First-principles data

Formula  Space group  System  Method  Remark  Result  expt.
Mg₃HgZn₂S₆  Cm  -  DSH  -  computed width of the largest electronic gap close to EF 3.583 eV; computed highest occupied to lowest unoccupied eigenvalue gap 3.583 eV  -
CdIn₂SeTe₃  P1  aluminum substituting for indium (site 1 of 2), 1 in 10  HSE06  -  computed width of the largest electronic gap close to EF 1.775 eV; computed highest occupied to lowest unoccupied eigenvalue gap 1.775 eV  -
SrCa₅S₆  C2/m  antimony substituting for sulfur (site 1 of 2), 1 in 18  HSE06  -  computed width of the largest electronic gap close to EF 1.320 eV; computed highest occupied to lowest unoccupied eigenvalue gap 0.706 eV; total spin moment per cell 1 μB; largest atomic spin magnetic moment 0.474 μB  -
V₂O₅  C2/m  nitrogen substituting for oxygen (3-fold site), 1 in 20  HSE06  -  computed width of the largest electronic gap close to EF 2.671 eV; computed highest occupied to lowest unoccupied eigenvalue gap 2.671 eV; total spin moment per cell 1 μB; largest atomic spin magnetic moment 0.600 μB  undoped V2O5 (layered bulk V2O5, Pmmn): optical gap 2.35 eV (optical measurement from earlier literature)
Ag2AlAsS4  P1  Pb substituting for As, 1 in 4  HSE06  -  computed width of the largest electronic gap close to EF 1.881 eV; computed highest occupied to lowest unoccupied eigenvalue gap 0.000 eV  -
Ge5Si3  P-4m2  In substituting for Ge (site 3 of 3), 1 in 20  HSE06  doubtful: the k-mesh, or the interpolation on it, may be too coarse  computed width of the largest electronic gap close to EF 0.549 eV  -
CuSiO₃  Pmma  niobium substituting for silicon, 1 in 8  r²SCAN+rVV10  not the ground state; doubtful  computed width of the largest electronic gap close to EF 1.198 eV  undoped CuSiO3 (dehydrated dioptase, R-3): band gap 3.52 eV (powder, 300 K, UV-VIS reflectance)
Ba₂SrPbSe₄  P2/m  -  HSE06  -  computed width of the largest electronic gap close to EF 2.878 eV; computed highest occupied to lowest unoccupied eigenvalue gap 2.878 eV  -
BaCa₂Br₆  P-31m  neutral bromine monovacancy, 27-atom cell  DD-RSH-CAM  -  computed width of the largest electronic gap close to EF 4.279 eV; computed highest occupied to lowest unoccupied eigenvalue gap 2.291 eV; total spin moment per cell 1 μB; largest atomic spin magnetic moment 0.031 μB  -
GaAl₇As₄Sb₄  R3m  neutral antisite gallium on the aluminum sublattice (site 6 of 7), 48-atom cell  HSE06  -  computed width of the largest electronic gap close to EF 1.093 eV; computed highest occupied to lowest unoccupied eigenvalue gap 1.093 eV  -
CuAlTe2  I-42d  -  HSE12s  -  computed width of the largest electronic gap close to EF 2.335 eV; computed highest occupied to lowest unoccupied eigenvalue gap 2.335 eV  band gap 2.06 eV
Ga₅AlN₆  C222  -  DD-PBE0  -  computed width of the largest electronic gap close to EF 3.651 eV; computed highest occupied to lowest unoccupied eigenvalue gap 3.651 eV  -
CdAl₂S₃Se  P1  -  HSE06  -  computed width of the largest electronic gap close to EF 3.583 eV; computed highest occupied to lowest unoccupied eigenvalue gap 3.583 eV  -
BaCN2  R-3c  -  r²SCAN0  -  computed width of the largest electronic gap close to EF 4.146 eV; computed highest occupied to lowest unoccupied eigenvalue gap 4.146 eV  -
ScNbO₄  C2/m  aluminum substituting for scandium, 1 in 6  HSE06  -  computed width of the largest electronic gap close to EF 4.944 eV; computed highest occupied to lowest unoccupied eigenvalue gap 4.944 eV  undoped ScNbO4 (monoclinic wolframite-type, P2/c): band gap 4.8 eV (powder, UV-vis diffuse reflectance)
rhombohedral LaAlO₃  R-3c  niobium substituting for aluminum, 1 in 8  HSEsol  -  computed width of the largest electronic gap close to EF 3.668 eV; computed highest occupied to lowest unoccupied eigenvalue gap 1.408 eV; total spin moment per cell 2 μB; largest atomic spin magnetic moment 1.320 μB  undoped LaAlO3 (R-3c): band gap 5.6 eV (single crystal, optical measurement)